{"formula": "Mg2RhIn3", "sg": "Pmma", "case": "neutral H interstitial, 24-atom supercell", "xc": "HSE06", "electronic density of states near the Fermi level (within about 0.4 eV) [states/eV per atom]": 0.244}
{"formula": "VPd2Au2", "sg": "I4/mmm", "xc": "HSE06", "electronic density of states near the Fermi level (within about 0.4 eV) [states/eV per atom]": 0.575}
{"formula": "Rb2Ni3S4", "sg": "Fmmm", "case": "(1 1 0) slab, film thickness 7.5 Å", "xc": "PBEsol", "largest atomic spin magnetic moment [μB]": 0.462}
{"formula": "CuSn2", "sg": "Fm-3m", "case": "(111) surface, 11.1 Å film", "xc": "r2SCAN+SOC", "WF [eV]": 4.2}
{"formula": "Cu3Au-type Mn3Ge", "xc": "r2SCAN+rVV10", "electronic density of states near the Fermi level (within about 0.4 eV) [states/eV per atom]": 0.733, "spin polarization near the Fermi level [%]": -33.37, "largest atomic spin magnetic moment [μB]": 3.219, "measured": "ordered moment = 0.87 μB (powder, for Mn, saturation magnetisation per Mn)"}
{"formula": "eta-Nb3Cr3C", "case": "Mo incorporated on the Nb sublattice, site fraction 1/12", "xc": "BEEF-vdW", "electronic density of states near the Fermi level (within about 0.4 eV) [states/eV per atom]": 0.894}
{"formula": "TaSn2SSe5", "sg": "Cm", "case": "neutral Li interstitial, 27-atom cell", "xc": "N12", "electronic density of states near the Fermi level (within about 0.4 eV) [states/eV per atom]": 0.296}
{"formula": "MgVI4", "case": "neutral I-on-V antisite in a sheet, 36-atom cell", "xc": "r2SCAN", "E_vac − E_VBM [eV]": 5.4}
{"formula": "Ca3AuSn3Ge2", "sg": "P-62m", "case": "(10-10) slab, film thickness 19.6 Å", "xc": "PBEsol", "electronic density of states near the Fermi level (within about 0.2 eV) [states/eV per atom]": 0.388}
{"formula": "V13Cr3", "sg": "Amm2", "case": "neutral H interstitial, in the chromium-rich limit, using a cell of 32 atoms", "xc": "PET-OMat-S (machine-learned potential)", "formation enthalpy [eV]": -0.4}
{"formula": "ZrPtIn", "sg": "F-43m", "case": "Ni incorporated on the Pt sublattice, site fraction 1/8", "xc": "LDA", "remark": "doubtful: it includes the strain energy of another functional's geometry", "substitutional energy [eV]": 1.1}
{"formula": "CaF2", "sg": "Pnma", "case": "Ba incorporated on the Ca sublattice, dopant: Ba, 12.5%", "xc": "GW (G0W0@r2SCAN)", "calculated largest eigenvalue gap in the neighborhood of the Fermi level [eV]": 10.83, "calculated E_gap (HOMO-LUMO) [eV]": 10.83, "measured": "undoped CaF2 (Fm-3m): band gap = 11.8 eV"}
{"formula": "Zr2TiS3Se3", "sg": "Cm", "case": "sheet, 1 layer", "xc": "HSEsol", "electron affinity χ [eV]": 5.3}
{"formula": "Mg4Au2Sn", "sg": "R-3m", "case": "Pb substituting for Sn, 1 in 4", "xc": "r2SCAN", "electronic density of states near the Fermi level (within about 0.4 eV) [states/eV per atom]": 0.312}
{"formula": "Ni2In-type FeNiGe", "case": "(11-20) slab, film thickness 8.0 Å", "xc": "PBEsol+DMFT", "remark": "not the ground state", "maximum PM-phase persistent d-shell moment [μB]": 2.285, "largest equal-time local magnetic moment of any d shell [μB]": 2.576}
{"formula": "CaYAgCu", "sg": "F-43m", "case": "Zn incorporated on the Ag sublattice, site fraction 1/8", "xc": "r2SCAN", "substitutional energy [eV]": -0.1}